When B2 RhIn (-1% biaxial strain in the (001) plane) is calculated with DFT-HSE06 (remark: without LO-TO splitting), the highest optical phonon frequency at Γ is 177 1/cm.

We ran DFT-r2SCAN on HgZn3S2Te2 [R3m, rhombohedral] (remark: without LO-TO splitting) and found that its highest optical phonon frequency at Γ is 326 1/cm.

When Cu2GaBS4 [I-4, tetragonal] (+4.5% uniaxial strain along [100], other dimensions held) is calculated with PET-OMAD-S+D3(BJ) (machine-learned potential) (remark: without LO-TO splitting), the highest optical phonon frequency at Γ is 599 1/cm.

When Sn4Zn2S3Se3 [P3m1, trigonal] is calculated with PET-OMAD-S (machine-learned potential) (remark: without LO-TO splitting), the highest optical phonon frequency at Γ is 316 1/cm.

When Ga3AlP2As2 [R3m] (+2% biaxial strain in the (11-20) plane) is calculated with DFT-PBEsol (remark: without LO-TO splitting), the highest optical phonon frequency at Γ is 412 1/cm.

We ran DFT-r2SCAN on ScGe2TaO6 [Amm2, orthorhombic] (remark: without LO-TO splitting) and found that its highest optical phonon frequency at Γ is 759 1/cm.

When Ni7Cu [Fm-3m] (on the lattice of Pd7Cu) is calculated with DFT-r2SCAN (remark: without LO-TO splitting), the highest optical phonon frequency at Γ is 115 1/cm.

When skippenite (Bi2Se2Te) [R-3m] (at 1.5 GPa) is calculated with r2SCAN+D3(BJ) (remark: without LO-TO splitting), the highest optical phonon frequency at Γ is 177 1/cm. Experimentally, Bi2Se2Te (rhombohedral tetradymite-type, R-3m) at ambient pressure has a highest zone-centre phonon of 159 cm⁻¹ (300 K, polarised micro-Raman).

We ran PET-OMat-S (machine-learned potential) on BaCu4As2 [R-3m] (remark: without LO-TO splitting) and found that its highest optical phonon frequency at Γ is 197 1/cm.

When VGeO4 [I-4] (-1% uniaxial strain along [001]) is calculated with DFT-HSE06 (remark: without LO-TO splitting), the highest optical phonon frequency at Γ is 967 1/cm.

We ran vdW-DF2 on AuF2 [Cmce, orthorhombic] (remark: without LO-TO splitting) and found that its highest optical phonon frequency at Γ is 429 1/cm.

When Pb2SnSTe2 [P3m1, trigonal] (-1.6% biaxial strain in the (0001) plane) is calculated with DFT-r2SCAN (remark: without LO-TO splitting), the highest optical phonon frequency at Γ is 180 1/cm.

We ran DFT-PBEsol on Sr2MoWO6 [P-1, triclinic] (remark: without LO-TO splitting) and found that its highest optical phonon frequency at Γ is 741 1/cm.

We ran DFT-r2SCAN on CsInO2 [R3m, rhombohedral] (remark: without LO-TO splitting) and found that its highest optical phonon frequency at Γ is 459 1/cm.

We ran DFT-HSE06 on BeZn4Se2Te3 [Cm, monoclinic] (remark: without LO-TO splitting) and found that its highest optical phonon frequency at Γ is 479 1/cm.

When Cu2InGaS4 [I-4, tetragonal] is calculated with DFT-PBEsol (remark: without LO-TO splitting), the highest optical phonon frequency at Γ is 339 1/cm.

When MgZrPtAg [F-43m, cubic] is calculated with DFT-PBEsol (remark: without LO-TO splitting), the highest optical phonon frequency at Γ is 258 1/cm.

When BaSrAg2S2Se [Cm, monoclinic] (at 3 GPa) is calculated with DFT-r2SCAN (remark: without LO-TO splitting), the highest optical phonon frequency at Γ is 273 1/cm.

When MoSiGe [P3212, trigonal] (at 9 GPa) is calculated with DFT-r2SCAN (remark: without LO-TO splitting), the highest optical phonon frequency at Γ is 378 1/cm.

When LiCdPTe4 [I-4, tetragonal] is calculated with optB88-vdW (remark: without LO-TO splitting), the highest optical phonon frequency at Γ is 333 1/cm.

We ran DFT-r2SCAN on CaNi4O8 [R-3m, rhombohedral] (+1.5% biaxial strain in the (0001) plane) (remark: without LO-TO splitting) and found that its highest optical phonon frequency at Γ is 629 1/cm.

We ran DFT-HSE06 on double perovskite NaLa2TaO6 (+2.25% shear strain between [010] and [100]) (remark: without LO-TO splitting) and found that its highest optical phonon frequency at Γ is 751 1/cm.

We ran DFT-PBEsol on Be4ZnSe5 [I-4m2, tetragonal] (remark: without LO-TO splitting) and found that its highest optical phonon frequency at Γ is 587 1/cm.

We ran rVV10 on Sc2Se2Te [R-3m, rhombohedral] (remark: without LO-TO splitting) and found that its highest optical phonon frequency at Γ is 259 1/cm.

We ran DFT-PBEsol on V3Mn [P4/mmm, tetragonal] (remark: without LO-TO splitting) and found that its highest optical phonon frequency at Γ is 337 1/cm.

When AgCuIn2Te4 [I-4, tetragonal] (at 2 GPa) is calculated with PET-OMat-S+D3(BJ) (machine-learned potential) (remark: without LO-TO splitting), the highest optical phonon frequency at Γ is 188 1/cm.

We ran DFT-PBEsol on CoSn [P63/mmc, hexagonal] (remark: without LO-TO splitting) and found that its highest optical phonon frequency at Γ is 226 1/cm.

We ran PET-OMAD-S (machine-learned potential) on CuAu-ordered GaAlN2 (+3.38% shear strain between [100] and [001]) (remark: without LO-TO splitting) and found that its highest optical phonon frequency at Γ is 684 1/cm.

We ran SevenNet-0 (machine-learned potential) on Ga3AlAsSb3 [Pmm2] (remark: without LO-TO splitting) and found that its highest optical phonon frequency at Γ is 294 1/cm.

When ZnTa2O6 [C2/m, monoclinic] is calculated with r2SCAN+D3(BJ) (remark: without LO-TO splitting), the highest optical phonon frequency at Γ is 877 1/cm.

When Ba2Al2O5 [C2/m] is calculated with PET-OMAD-S (machine-learned potential) (remark: without LO-TO splitting), the highest optical phonon frequency at Γ is 710 1/cm.

We ran DFT-HSE06 on Mg2Y2LuIn [P-3m1] (+1.5% biaxial strain in the (0001) plane, other dimensions held) (remark: without LO-TO splitting) and found that its highest optical phonon frequency at Γ is 240 1/cm.